DFT results

[GW (G0W0 from PBEsol)] hafnium(IV) oxide (HfO2) (Pa-3, No. 205), in the PtO2 lattice: computed band gap = 5.78 eV; vs expt.: HfO2 (phase not stated): band gap = 5.6 eV (approximate, gate dielectric)
[GW (G0W0 from HSE06)] lithium azide (LiN3) (R-3m, No. 166): computed band gap = 7.38 eV
[WC] WRu8 (I4/mmm, No. 139): computed band gap = 0.00 eV
[HSE12s] PdCoO2 delafossite, +1.5% shear deformation between [1-100] and [0001]: computed band gap = 0.00 eV; vs expt.: unstrained PdCoO2 (R-3m): band gap = 0 eV (a metal, no gap)
[DFT-HSE06] La2Pt2O7 (Fd-3m, No. 227): computed band gap = 2.54 eV
[DFT-PBEsol] ordered CaSn0.5Si0.5P2 (I-4, No. 82): computed band gap = 1.17 eV
[WC] Cs3MoO3H3 (R3, No. 146), +2% axial strain in the [1-100] direction (remark: doubtful: the cells may differ in a second way, such as a distortion that only some of them made, so their differences needn't come from the stated change): computed band gap = 2.78 eV
[DFT-HSE06] Hf2TiNi4Ge4 (Immm, No. 71), -0.8% axial strain in the [010] direction: computed band gap = 0.00 eV
[DFT-HSE06] Ca4SnTe5 (I4/mmm, No. 139), under 6 GPa: computed band gap = 0.72 eV
[DFT-r2SCAN] HfZrPt2AlBi (I-4), -1% uniaxial strain along [001]: computed band gap = 1.00 eV
[TASK] ordered Ga0.5Al0.5P0.5As0.5 (Pmm2, No. 25), +0.75% biaxial strain parallel to (100): computed band gap = 2.04 eV
[revPBE0] YI3O9 (P21/c, No. 14): computed band gap = 5.28 eV